Calculations on 36H-silicon carbide (under biaxial strain of +0.5% in the (0001) plane) with HISS yield a computed lowest direct band-gap energy E_dir of 4.540 eV. Measurements on unstrained SiC (3C, F-43m) find a smallest direct gap of 5.8 eV (X5v-X1c critical point transition, assigned with band calculation, reflectivity). Calculations on Ca2Fe2Sn2C (C2/m) with DFT-PBEsol yield a mass per unit volume of 5.541 g/cm3, a mean distance to the closest neighbouring atom of 2.229 Å, a unit-cell edge length a of 11.13 Å, a unit-cell edge length b of 4.163 Å, a lattice constant c of 7.304 Å and a lattice angle β of the conventional cell of 128.6 degrees. Calculations on hafnium iron zinc germanide (HfFe4Zn2Ge) (P4/mmm, no. 123) with DFT-r2SCAN yield an elastic constant C44 of 51.58 GPa and a maximum spin magnetic moment on a single atom of 2.359 Bohr magnetons. With WC, we obtain for Au2Cu intermetallic (Cmcm, no. 63) a density of states N(E) averaged over approximately E_F ± 0.2 eV of 0.281 states/eV per atom. Calculations on Rh5Co intermetallic (P4/mmm, no. 123) (uniaxial [001] strain of -3%) with MS1 yield a total magnetic moment per atom of 0.00 Bohr magnetons per atom. Calculations on cyclohexaselenium (selenium) with HSE06+D3 (remark: doubtful: two programs disagree under rev-vdW-DF2) yield a mean distance to the closest neighbouring atom of 2.344 Å, a shortest Se–X distance (X in the first shell) of 2.344 Å and a longest Se–X distance (X = first-shell neighbor) of 2.344 Å. With optB88-vdW, we obtain for La2Ag3Al intermetallic (Fmmm, no. 69) (shear strain of +6.75% between the [001] and [010] directions) a density of states N(E) averaged over approximately E_F ± 0.4 eV of 0.822 states/eV per atom. Calculations on C10H8N2S (P-1) (at 1.5 GPa) with r2SCAN+D3(BJ) yield a volume of 9.2 Å3/atom. Experiment gives C10H8N2S (P-1) at ambient pressure a volume of 10.49 Å³/atom (120 K, diffraction). Calculations on KPH (P1, no. 1) with DFT-HSE06 yield a computed lowest direct band-gap energy E_dir of 2.863 eV, a shear modulus (VRH average) of 5.14 GPa, a modulus of elasticity (Hill average) of 13.49 GPa, a VRH Poisson's ratio of 0.313, a polycrystalline longitudinal elastic wave velocity v_l of 3.529 km/s and a speed of sound (shear waves, polycrystal) of 1.841 km/s. With DFT-PBEsol, we obtain for Ni2FeAl (Fm-3m) a mass per unit volume of 7.262 g/cm3, a mean distance to the closest neighbouring atom of 2.459 Å, a unit-cell edge length a of 5.679 Å and an average distance from the Ni site to its 8 nearest neighbors of 2.459 Å. With DFT-PBEsol, we obtain for W3Mo2Ru3 intermetallic (Pm, no. 6) (20 GPa) a density of states N(E) averaged over approximately E_F ± 0.2 eV of 0.935 states/eV per atom. Calculations on Mg2Cd4Se5S (P1, no. 1) (keeping the Mg2Hg4Se5S lattice) with DFT-r2SCAN yield an orientationally averaged effective hole mass (harmonic average) of 0.373 m_0. With DFT (LDA), we obtain for La2Rh intermetallic (R-3m, no. 166) (remark: doubtful: it includes the strain energy of another functional's geometry) a ΔE_f of -0.48 eV per atom. With SCAN, we obtain for Ta3W2Nb3 (Imm2) (at 4 GPa) a computed bandgap of 0.00 eV. Calculations on Ge2STe3 (P-3m1, no. 164) (keeping the Hf2STe3 lattice) with SOGGA yield a density of states N(E) averaged over approximately E_F ± 0.4 eV of 0.611 states/eV per atom. With DFT-PBEsol, we obtain for strontium lanthanum tin oxide (SrLa2SnO6) (R-3, no. 148) (keeping the CaLa2SnO6 lattice) an effective mass of electrons of 0.54 m_0.